DFT results

tetragonal Bi$_{2}$IO$_{4}$Tm (P4/mmm, no. 123)
functional: PBEsol
atomic volume: 18 A^3/atom
measured: volume 18.01 Å³/atom (diffraction)

rhombohedral In$_{2}$Te (R$\bar{3}$m, no. 166), at 2 GPa
functional: HSE06
atomic volume: 29 A^3/atom

cubic ordered PdIn$_{0.5}$Al$_{0.5}$ (Fm$\bar{3}$m, no. 225)
functional: LDA
atomic volume: 15 A^3/atom

SrBeAsH (P3m1)
functional: MACE-MPA-0 (machine-learned potential)
remark: without LO-TO splitting
ω$_{max}$(Γ): 1370 cm^-1

orthorhombic MoNi$_{2}$ (Cmcm, no. 63), on the lattice of MoRh2
functional: HSE06
calculated VBM–CBM gap: 0.0 eV

orthorhombic MgSe$_{3}$Zn$_{2}$ (Pmn2$_{1}$, no. 31)
functional: PET-MAD-S 1.6 (machine-learned potential)
remark: without LO-TO splitting
ω$_{max}$(Γ): 316 cm^-1

ZrSiC2 (P63mc)
functional: PET-OMAD-S (machine-learned potential)
incompressibility: 158 GPa

rhombohedral Ba$_{2}$CuFO$_{2}$ (R$\bar{3}$m, no. 166), -1% biaxial strain in the (0001) plane
functional: SevenNet-l3i5 (machine-learned potential)
energy relative to the unstrained structure: 0.882 meV per atom
average in-plane stress (tensile positive): -0.635 GPa